Computed values

Task: estimate the r2SCAN result for ThRhSi3 in I4mm, #107.
Answer: volumetric mass density 7.92 g/cm³, energy above the convex hull of competing phases -11 meV per atom, cohesive energy (E_coh) 5.90 eV/atom and density of states at the Fermi energy 0.31 per eV per atom

Task: estimate the r2SCAN+U ΔSCF result for SrAl2S4 in Cccm, #66.
Answer: Eu²⁺ Stokes shift 0.14 eV

Task: estimate the PBE result for BaLa2In3 in P4/mmm, #123.
Answer: volumetric mass density 6.27 g/cm³, cohesive energy (E_coh) 3.35 eV/atom and density of states at the Fermi energy 0.83 per eV per atom

Q: What does r2SCAN+rVV10 give for TlZnCl3 in Pnma?
A: The volumetric mass density is 5.18 g/cm³, the energy above the convex hull of competing phases is 19 meV per atom and the cohesive energy (E_coh) is 2.94 eV/atom.

Q: What does r2SCAN+rVV10 give for FeBrCl in Pmm2, #25?
A: The E_form is -0.9 eV/atom.

Q: What does r2SCAN give for PON in P-4, #81?
A: The E_form is -1.2 eV/atom.
Experimentally, PON (alloy, I-42d) has a formation enthalpy of -371.7 kJ/mol (298 K, high-temperature solution calorimetry in sodium molybdate melt).

Task: estimate the r2SCAN+rVV10 result for the PoOCl2(001) surface in P2_1/m, #11.
Answer: VBM depth below vacuum 8.2 eV

Q: What does r2SCAN give for the L12 La3In(110) surface in Pm-3m, #221?
A: The surface energy is 1.0 J m⁻².

Q: What does r2SCAN give for Ca4SnSe5 in I4, #79?
A: The magnetization M is 0.0 μB per atom.

Task: estimate the an optimally tuned hybrid (PBE-based, with a spin-orbit correction) result for Zn(OH)2 in Cmc2_1, #36.
Answer: calculated difference between the minimum direct gap and the fundamental gap with the optimally tuned hybrid functional 0.04 eV

Q: What does r2SCAN give for BaSO4 in R3m?
A: The calculated bandgap energy is 6.6 eV.

Task: estimate the r2SCAN result for the Th4C3O(100) surface in Pm-3m, #221.
Answer: surface energy 0.9 J m⁻²

Task: estimate the r2SCAN+rVV10 result for the (01-15) surface of Ra3BiBO3 in R3m (remark: may be polar).
Answer: surface energy 0.7 J m⁻²

Task: estimate the the study of a defect (r2SCAN, against HSE06's band edges, with one trapped carrier's self-interaction removed) result for zirconium on the niobium site (Zr_Nb) in Rb3TlNb4N8 in P2_12_12_1, #19.
Answer: acceptor-related photoluminescence band maximum ħω_max 2.01 eV

Q: What does r2SCAN give for the (0001) surface of Cs2Pt3CdTl4 in P63/mmc?
A: The work function φ is 1.2 eV.

Task: estimate the VASP (PBEsol with hybrid band edges) result for boron-doped Si–5% Ge alloy grown at 900 °C with a dopant concentration of 10^20.7 cm⁻³.
Answer: log₁₀(p/cm⁻³) 20.68, log₁₀(solubility/cm⁻³) 19.35 and chemical-potential supersaturation 0.682 eV